Computed values

formula & space group & case & functional & volume [A^3/atom] & lab value \\
\hline
Co3Pt2Si10 & C2/m & - & MACE-MPA-0 (machine-learned potential) & 14.3 & - \\
titanium orthosilicate (TiSiO$_{4}$) & Cmmm, no. 65 & under biaxial strain of +1.6% in the (001) plane & rigid-ion Morse (force field) & 9.6 & - \\
ordered Sn$_{0.5}$Ge$_{0.25}$Si$_{0.25}$ & R3m, no. 160 & under biaxial strain of +1.2% in the (0001) plane & PBE & 29.5 & - \\
WPtSe$_{4}$ & P2/m, no. 10 & - & rVV10 & 22.6 & - \\
Sn$_{2}$Si$_{7}$C & P1, no. 1 & - & GFN1-xTB (tight binding) & 20.6 & - \\
MgZr2O5 & Cmcm & - & PBE & 13.7 & - \\
cubic perovskite rubidium calcium bromide & - & - & LDA & 33.8 & - \\
Heusler TiFe$_{2}$Sn & Fm$\bar{3}$m, no. 225 & - & PET-OMAD-S (machine-learned potential) & 13.2 & volume = 14.01 Å³/atom (diffraction) \\